Computed values

| Formula | Space group | measured | Method | Remark | Result |
|---|---|---|---|---|---|
| tetragonal YCoAl<sub>5</sub> | P4/mmm, #123 | - | the RPA on formation and cohesion (on r2SCAN's orbitals) | from ferromagnetic hcp Co | compound formation energy from RPA total energies -0.49 eV/atom |
| trigonal BaZn<sub>2</sub>As<sub>2</sub> | P-3m1, #164 | BaZn2As2 (tetragonal ThCr2Si2-type (beta), I4/mmm): band gap 0.23 eV (ceramic, four-probe dc conductivity) | HSE | - | theoretical VBM–CBM gap 0.9 eV |
| monoclinic La<sub>2</sub>RuIrB<sub>2</sub> | P2<sub>1</sub>, #4 | - | GGA-PBEsol | - | mean atomic volume 19 Å³ per atom |
| orthorhombic Pt<sub>2</sub>TiO<sub>6</sub> | Pnn2, #34 | - | r²SCAN | - | bulk modulus 222 GPa |
| monoclinic KMoSbO<sub>5</sub> | P2<sub>1</sub>/c, #14 | - | r2SCAN+rVV10 | - | net spin moment 0.0 μ_B/atom |
| monoclinic HfTi<sub>3</sub>TaN<sub>5</sub> | Cm, #8 | - | r²SCAN | - | formation energy from the elements -1.8 eV/atom |
| tetragonal Cs<sub>4</sub>HgGa<sub>12</sub>Sb<sub>6</sub>P<sub>4</sub> | I-42m, #121 | - | r²SCAN | - | G 38 GPa; modulus of elasticity 91 GPa |
| triclinic Al<sub>6</sub>WO<sub>12</sub> | P1, #1 | - | HSE | - | theoretical VBM–CBM gap 4.3 eV |
| trigonal Tl<sub>2</sub>Zn<sub>3</sub>Te<sub>4</sub> | P-3m1, #164 | - | HSE | - | theoretical VBM–CBM gap 0.4 eV |
| Mg10N | R-3m | - | r²SCAN | - | line resistivity at 8 nm linewidth and 300 K (square cross-section, r2SCAN) 17.3 μΩ·cm |
| Hf3TiO8 | P-1 | - | r²SCAN | - | mean atomic volume 11 Å³ per atom |
| Tl6Ti2O6S | C2/m | - | r²SCAN | - | mean atomic volume 23 Å³ per atom |
| Ba3GaN3 | P63/m | - | HSE | - | theoretical VBM–CBM gap 1.2 eV |
| Rb4KTlCd2Ga2Se8 | P1 | - | HSE | - | theoretical smallest direct gap 3.20 eV; density 4.43 g/cm³; ΔE vs. competing phases -6 meV/atom |
| Lu3GeS2 | C2/c | - | r2SCAN, for the best-conducting or the mean polarisation | above a zero of ε1 at 1.33 eV that is too damped to count | lowest plasmon energy for the electric field along the most conductive direction or averaged over directions 18.19 eV |
| orthorhombic WReO<sub>4</sub> | P2<sub>1</sub>2<sub>1</sub>2, #18 | - | r2SCAN+U | - | density 11.22 g/cm³; ΔE vs. competing phases 82 meV/atom |